SnHgAg2STe3 (Cm), under an applied pressure of 6 GPa; PBEsol; lowest optical phonon at the zone centre (negative if imaginary): -27.47 cm⁻¹
PdIn7Au4 (P-43m); PET-OMAD-S (machine-learned potential); formation energy: -0.20 eV/atom
Sc2SeTe2 (R-3m); LDA; density of states within about 0.2 eV of the Fermi level: 0.143 states/eV per atom
Mo6Ta (R-3m); r2SCAN+SOC; density of states within about 0.2 eV of the Fermi level: 0.472 states/eV per atom
ordered Cd0.8Hg0.2S (R3m), under an applied pressure of 8 GPa; HSE06; volume: 23.0 Å³/atom
Tl2O2ClI (Pmm2); rVV10; bulk modulus: 33 GPa
MoSi2-type PdZr2 (I4/mmm); r²SCAN; elastic constant C13: 106.8 GPa; elastic constant C33: 156.1 GPa; elastic constant C44: 63.89 GPa; Poisson's ratio (Hill average): 0.327; longitudinal speed of sound in a polycrystal: 4.983 km/s; transverse speed of sound in a polycrystal: 2.527 km/s
KBrCl2 (P63/mmc), in the RbBrCl2 lattice; r²SCAN; static dielectric constant: 7.3
As4O2Se3S (P1); r2SCAN+D4 (remark: doubtful: it includes the strain energy of another functional's geometry); formation energy: -0.49 eV/atom
ordered GaP0.2Sb0.8 (Cm); r²SCAN; formation energy: -0.26 eV/atom
Ga2Ag2LaSr (P-3m1); PET-OMAD-S (machine-learned potential) (remark: without LO-TO splitting); highest zone-center phonon: 161 cm-1
AlWMoTi3 (I4/mmm); r²SCAN; volume: 16.0 Å³/atom
Cu2Ni (I4/mmm), uniaxial [110] strain of -2.4%; AM05 (remark: without LO-TO splitting); highest zone-center phonon: 262 cm-1
Sn2Ge3SiN8 (R3m), uniaxial [0001] strain of +1.5%; r2SCANh; calculated smallest direct gap: 2.529 eV
Rb3CsTeSe (I212121); N12; volume: 49.4 Å³/atom
AlIrTaLi (F-43m), under an applied pressure of 4 GPa; r²SCAN (remark: without LO-TO splitting); highest zone-center phonon: 468 cm-1
ordered GaTe0.5S0.5 (P-3m1), sheared by +6.75% between the [1-100] and [0001] axes; GW (G0W0@PBEsol); calculated smallest direct gap: 1.447 eV
Cu4BaAs2 (R-3m); PBEsol; volume: 17.3 Å³/atom [experiment: volume 18.09 Å³/atom (diffraction)]
Ga3In3Y2N8 (P3m1); SCAN; calculated band gap: 0.83 eV
GaMo (Cmcm); MACE-MPA-0 (machine-learned potential); formation energy: 0.01 eV/atom
Al8CoFeMn2 (I4/mmm); MS0; magnetic moment: 0.27 μB/atom
PtPdTi6 (Pm-3); SCAN; density of states within about 0.4 eV of the Fermi level: 1.208 states/eV per atom
In2AgCuS2Se2 (P1); PET-OMAD-S (machine-learned potential); transverse speed of sound in a polycrystal: 1.780 km/s; elastic Debye temperature: 207.5 K
Ru3GeSi2 (P4/mmm); PBEsol; density of states within about 0.2 eV of the Fermi level: 0.143 states/eV per atom; shear modulus (Hill average): 104.9 GPa; Young's modulus (Hill average): 277.7 GPa; elastic constant C11: 500.2 GPa; elastic constant C12: 142.3 GPa; elastic constant C13: 149.1 GPa